C2HfTa (C2/m); PBE; E_form -0.85 eV/atom
Ge4Ni2PdPt (Pm); MACE-MPA-0 (machine-learned potential); E_form -0.38 eV/atom
N2TiW (P3m1); PET-MAD-S 1.6 (machine-learned potential); E_form -1.12 eV/atom
Bi2Pt3Se2 (I2_13); MACE-MPA-0 (machine-learned potential); E_form -0.33 eV/atom
GeMgO4Zn (Imma); PBEsol; E_form -1.97 eV/atom
ordered Hf0.5Zr0.5S2, nanosheet; revPBE (remark: doubtful: it includes the strain energy of another functional's geometry); E_form -1.53 eV/atom
ZrSe2, sheet; LDA; E_form -1.29 eV/atom
C5MoTi4 (R-3m); SCAN (remark: doubtful: it includes the strain energy of another functional's geometry); E_form -0.83 eV/atom
Ga2Ge2Se5 (P-3m1); revTPSS (remark: doubtful: it includes the strain energy of another functional's geometry); E_form -0.36 eV/atom
NbSe5Ta (I4mm); PBE; E_form -0.28 eV/atom
Sr4Mg3MnF16 (Cm); PBE+U; E_form -3.91 eV/atom
N4V3Zr (Cmmm); PBE (remark: not the ground state; doubtful); E_form -1.09 eV/atom
ordered Ge1.5Si1.5N4 (C2); PET-OMat-S (machine-learned potential); E_form -0.55 eV/atom
FeS (P63/mmc); PET-OMat-S (machine-learned potential); E_form -0.25 eV/atom; vs expt.: FeS (pyrrhotite-α): formation enthalpy = -100 kJ/mol (298 K)
ilmenite-type LiO3Ta; r²SCAN (remark: doubtful: it includes the strain energy of another functional's geometry); E_form -2.88 eV/atom; vs expt.: LiO3Ta (hexagonal, R3c): formation enthalpy = -1419.2 kJ/mol (298 K)
2H-S2Ta (P6_3/mmc); PET-OMAD-S (machine-learned potential) (remark: doubtful: it includes the strain energy of another functional's geometry); E_form -1.13 eV/atom; vs expt.: formation enthalpy = -354 kJ/mol, or -1.223 eV/atom (powder, Kubaschewski's thermochemical tables)
cubic PbTiO3 (Pm-3m); PW91 (remark: doubtful: it includes the strain energy of another functional's geometry); E_form -2.30 eV/atom; vs expt.: PbTiO3 (macedonite, P4mm): formation enthalpy = -1198.7 kJ/mol (298.15 K)
ordered Si0.5Ge0.5 (P3m1); r²SCAN; E_form 0.02 eV/atom
Al3O6Sc (R-3); r²SCAN; E_form -3.32 eV/atom
Hf2ZrTiS8 (P2/m); PBE (remark: doubtful: it includes the strain energy of another functional's geometry); E_form -1.53 eV/atom
GeSi2O6 (C2); PBEsol (remark: doubtful: it includes the strain energy of another functional's geometry); E_form -2.38 eV/atom
CsPbF2I (Pmmm); TPSS (remark: doubtful: it includes the strain energy of another functional's geometry); E_form -2.05 eV/atom
Co3Ni2Si10 (C2/m); r²SCAN; E_form -0.43 eV/atom
CuSn (R-3m); PBEsol; E_form 0.11 eV/atom
MnSe (P6_3/mmc); SevenNet-0 (machine-learned potential); E_form -0.36 eV/atom; vs expt.: MnSe (α, Fm-3m): formation enthalpy = -177.9 kJ/mol (298.15 K, evaluated from high-temperature and solubility data)
ordered ZrS0.5Se1.5, nanosheet; PBE; E_form -1.41 eV/atom
CrN2W (P-3m1); MACE-MPA-0 (machine-learned potential); E_form -0.35 eV/atom
S2Se2TiV (P2/m); PBE+D3(BJ); E_form -1.04 eV/atom
Bi2S3Sb (P3m1); TPSS (remark: doubtful: it includes the strain energy of another functional's geometry); E_form -0.26 eV/atom
HgMg5Te6 (P3m1); PBE; E_form -0.75 eV/atom
Co3MnPt2 (P4/mmm); WC (remark: doubtful: it includes the strain energy of another functional's geometry); E_form 0.00 eV/atom
MgPbS3Sn (I4mm); PBEsol; E_form -0.77 eV/atom